First-principles data

Task: estimate the DFT-r2SCAN result for tetragonal ordered Mg₀.₇₅Cd₀.₂₅BeH₄ (space group P4̄).
Answer: K_0 13 GPa

Q: What does DFT-r2SCAN give for rhombohedral Y₃Al₄Si₅ (space group R3̄m)?
A: The modulus of rigidity is 48 GPa and the Young's modulus (Y) is 120 GPa.

Q: What does DFT-r2SCAN give for trigonal In₅Os(BO₃)₆ (space group P321)?
A: The net spin moment is 0.0 Bohr magnetons per atom.

Task: estimate the r²SCAN+rVV10 result for orthorhombic SrNb₂Se₄ (space group Cmm2).
Answer: K_0 71 GPa

Q: What does DFT-r2SCAN give for cubic SiO₂ (space group I4̄3m)?
A: The volume per atom is 19 A^3/atom.
Experiment gives SiO2 (P3221) a volume of 13.03 Å³/atom (diffraction).

Task: estimate the DFT-r2SCAN result for TaW (space group Fd-3m).
Answer: net spin moment 0.0 Bohr magnetons per atom

Q: What does DFT-r2SCAN give for rhombohedral Ba₃Bi₂O₈ (space group R3̄m)?
A: The E_f is -1.9 eV per atom.

Task: estimate the r²SCAN+rVV10 result for monoclinic VO(NO₃)₃ (space group P2₁/c).
Answer: volume per atom 12 A^3/atom